{"formula": "half-Heusler ZrNiSn", "sg": "F-43m", "measured": "volume 19.04 Å³/atom (diffraction)", "xc": "r2SCAN", "atomic volume [Å3/atom]": 19}
{"formula": "BaScHfSbSe6", "sg": "Pc", "xc": "HSEsol", "remark": "without LO-TO splitting", "highest Γ-point phonon frequency [cm⁻¹]": 240}
{"formula": "AlWO3", "sg": "R3c", "xc": "r²SCAN+U", "total magnetic moment per atom [μB/atom]": 0.0}
{"formula": "MnSeO4", "sg": "Cmcm", "xc": "HSE06", "total magnetic moment per atom [μB/atom]": 0.0}
{"formula": "Ru4Pd2Ag7Zn2Ge2Si", "sg": "P4/mmm", "xc": "PBEsol", "bulk modulus [GPa]": 161}
{"formula": "Ti3Sn", "sg": "Cmcm", "xc": "r2SCAN", "bulk modulus [GPa]": 117}
{"formula": "Ca4Al2Ge2O10(O2)", "sg": "P1", "xc": "r²SCAN+rVV10", "atomic volume [Å3/atom]": 11}
{"formula": "Sn2SbTe3", "sg": "P-3m1", "xc": "r2SCAN", "atomic volume [Å3/atom]": 32}
{"formula": "zeta-Mn2N", "sg": "Pbcn", "xc": "r2SCAN", "calculated energy band gap [eV]": 0.0}
{"formula": "rock-salt LuS", "xc": "r2SCAN", "total magnetic moment per atom [μB/atom]": 0.0}
{"formula": "Tb3HfS6", "sg": "Pnnm", "xc": "r²SCAN+rVV10", "current spin polarization (I_maj − I_min)/(I_maj + I_min) [%]": 0.00, "root-mean-square band velocity at EF [10⁵ m/s]": 4.05, "ωp,min over all directions [eV]": 0.82, "resistivity–MFP product [10⁻¹⁶ Ω m²]": 61.5, "best-axis ρλ product [10⁻¹⁶ Ω m²]": 24.5, "resistivity–mean free path product along the least favorable axis [10⁻¹⁶ Ω m²]": 256.6}
{"formula": "TlCoAsO4", "sg": "P21", "xc": "r²SCAN+U", "shear modulus of elasticity [GPa]": 15, "modulus of elasticity in tension [GPa]": 40}
{"formula": "Zn3BeSe4", "sg": "I-42m", "case": "(102) face", "xc": "r²SCAN+rVV10", "ionisation energy [eV]": 6.0}
{"formula": "Ru2VO6", "sg": "P42/mnm", "xc": "r2SCAN", "total magnetic moment per atom [μB/atom]": 0.0}
{"formula": "WC-type HfS", "sg": "P-6m2", "xc": "r²SCAN, from the Fermi surface", "mean plasma frequency [eV]": 1.03}
{"formula": "Ag2ZnSiO4", "sg": "Pc", "xc": "r2SCAN", "crystallographic density Dx [g/cc]": 5.97, "energy above the convex hull of competing phases [meV/atom]": 15, "cohesive energy [eV/atom]": 4.51}